Computed values

1. V13Ga3 in Fm-3: DFT (PBE) mean atomic volume 13.6 Å³ per atom
2. Lu4Ir9Ge4 in I4/mmm: DFT (PBE) mean atomic volume 17.1 Å³ per atom
3. antiperovskite Mn3GaC in Pm-3m, no spin: r2SCAN meta-GGA mean atomic volume 10.6 Å³ per atom; vs lab value: Mn3GaC (Pm-3m): volume = 11.83 Å³/atom (diffraction)
4. MgMnZn4 in F-43m: r2SCAN meta-GGA mean atomic volume 15.1 Å³ per atom
5. VRh2Al2 in P4mm: DFT (PBE) mean atomic volume 13.6 Å³ per atom
6. Te2Se in P3m1: r²SCAN+rVV10 mean atomic volume 30.2 Å³ per atom
7. CaPbF4 in I4_1/amd: PBE0 mean atomic volume 15.5 Å³ per atom
8. Sr2VMoO6 in P2_1/c: r²SCAN+U mean atomic volume 12.2 Å³ per atom